We ran PBE on Al3Hf3C5 (P6_3/mmc, #194) (under biaxial strain of -0.5% in the (0001) plane) and found that its volume is 12 Å³ per atom.

We ran revPBE+D3 on SnZnO2 (P4/nmm, #129) and found that its volume is 15 Å³ per atom.

We ran PBEsol on ScMgS2I (I-4m2, #119) (under biaxial strain of -1.5% in the (001) plane) and found that its volume is 26 Å³ per atom.

When NiMn3 (Pm-3m, #221) is calculated with PET-OMat-S (machine-learned potential), the volume is 11 Å³ per atom.

When ordered Sb2S1.5Te1.5 (C2/m, #12) (uniaxial strain ε = +1.2% along [001]) is calculated with SevenNet-0+D3(BJ) (machine-learned potential), the volume is 28 Å³ per atom.

When ordered HgSe0.5Te0.5 (P3m1, #156) (uniaxial strain ε = +2.4% along [11-20]) is calculated with PET-OMAD-S (machine-learned potential), the volume is 32 Å³ per atom.

When Ti5TaAl2C4 (P3m1) (-1.2% biaxial strain in the (0001) plane) is calculated with PBEsol, the volume is 12 Å³ per atom.

When ordered Hf0.25Ti0.75Si2 (Amm2, #38) (under biaxial strain of -3% in the (100) plane) is calculated with PBE, the volume is 14 Å³ per atom.

When VMo2WS8 (Pmm2, #25) (under biaxial strain of -1.5% in the (100) plane) is calculated with GFN1-xTB (tight binding), the volume is 16 Å³ per atom.

We ran PET-OMAD-S+D3(BJ) (machine-learned potential) on Cd4BeSe2Te3 (Cm, #8) (uniaxial strain ε = -1% along [001]) and found that its volume is 28 Å³ per atom.

We ran PBE on theta-iron carbide (uniaxial strain ε = -1% along [001]) and found that its volume is 10 Å³ per atom. Measurements on unstrained Fe3C (Pnma) find a volume of 9.70 Å³/atom (340 K, diffraction).

We ran GFN1-xTB (tight binding) on Al3P2As (P3m1, #156) and found that its volume is 21 Å³ per atom.

When ordered Mg0.25Zn0.75O (Pm, #6) (ordered Pm structure with 42% unlike-atom pairs) is calculated with LDA, the volume is 11 Å³ per atom.

When PdCo3Si8 (C2/m, #12) is calculated with GFN1-xTB (tight binding), the volume is 14 Å³ per atom.

When K3CO3F (R-3c) (+1% biaxial strain in the (10-10) plane) is calculated with MACE-MPA-0 (machine-learned potential), the volume is 17 Å³ per atom. Experiment gives unstrained K3CO3F (R-3c) a volume of 16.27 Å³/atom (diffraction).

We ran MACE-MPA-0 (machine-learned potential) on ScNi (Pm-3m, #221) (under biaxial strain of +3% in the (001) plane) and found that its volume is 17 Å³ per atom. Experimentally, unstrained ScNi (Pm-3m) has a volume of 15.94 Å³/atom (diffraction).